Simulation summary

With TPSSh, we obtain for B2 Ga2 P3 Sb1 (R3m) (under biaxial strain of +1.5% in the (0001) plane) a calculated bandgap energy of 1.1 eV.
Calculations on Bi2 Np1 (Cmce) with DFT-r2SCAN yield a density of states within about 0.4 eV of the Fermi energy of 0.634 states/eV per atom, a spin polarization P close to the Fermi level of 40.72 % and a largest local spin magnetic moment μ_spin of 3.819 Bohr magnetons.
With MS-B86bl, we obtain for CaFeC (P4/nmm) a calculated bandgap energy of 0.0 eV.
Calculations on Hf2 Ru1 Ti1 (P4/mmm) (under biaxial strain of +1.5% in the (001) plane) with MACE-MPA-0 (machine-learned potential) yield a cell volume per atom of 19 A^3/atom.
Calculations on rhombohedral AgBiSe2 (R-3m) with r2SCAN+rVV10 yield a median energy of optical excitations of 2.589 eV.
With DFT-r2SCAN, we obtain for Ni5 Pt4 (C2/m) (non-spin-polarized) (remark: doubtful: it includes the strain energy of another functional's geometry) a relative energy E_rel (FM-initialized state taken as zero) of 124.1 meV per Ni atom.
With DFT-PBEsol, we obtain for UTcC2 (Pnma) (+1.5% shear strain between [001] and [100]) a density of states within about 0.4 eV of the Fermi energy of 1.157 states/eV per atom, a strain-induced change in total energy of 1.235 meV atom⁻¹ and a shearing stress of 2.281 GPa.
With Tersoff (force field), we obtain for 4H-SiC (P6₃mc) (initial symmetry P63mc) a cell volume per atom of 10 A^3/atom. In the lab, SiC (R3m) shows a volume of 10.35 Å³/atom (diffraction).
With r2SCAN+rVV10, we obtain for ordered CdSe₀.₅Te₀.₅ (P4/nmm) a density of states within about 0.2 eV of the Fermi energy of 0.214 states/eV per atom.
Calculations on Mg4 Mo3 N8 W1 (Imm2) (-3% equibiaxial strain in (001), other strain components zero) with DFT-PBEsol yield a mh* (harmonic average over directions) of 0.354 m₀, a strain-induced change in total energy of 38.75 meV atom⁻¹ and a mean biaxial stress (tension positive) of -22.86 GPa.
With DFT-HSE06, we obtain for ordered ScSe₀.₂Te₀.₈ (R-3m) a density of states within about 0.2 eV of the Fermi energy of 0.573 states/eV per atom.
Calculations on Ag1 Ga1 S2 (R-3m) ([11-20], [1-100] shear strain component = +2.25%) with DFT-HSE06 yield an average nearest-neighbor distance of 2.380 Å, a shortest S–X distance (X in the first shell) of 2.361 Å and a first-shell S bond distance (max.) of 2.470 Å.
Calculations on Cu1 Ni2 Pt1 Ru4 (P4mm) with MACE-MPA-0 (machine-learned potential) yield a VRH shear modulus G of 105.8 GPa, an isotropic Young's modulus in the Voigt–Reuss–Hill (VRH) scheme of 278.7 GPa, a c11 of 390.5 GPa, a c12 of 175.4 GPa, a c13 of 210.7 GPa and a c33 of 316.8 GPa.
Calculations on GaVO4 (Cmmm) with PET-OMat-S (machine-learned potential) yield an incompressibility of 173 GPa.
Calculations on Cu5Fe (Cmmm) with PBEsol+SOC yield a magnetic moment of 0.5 μ_B/atom.
Calculations on Ag1 Co4 Ni3 (P3m1) with DFT-PBEsol yield a lowest zone-centre optic mode frequency (negative when imaginary) of 48.75 cm^-1.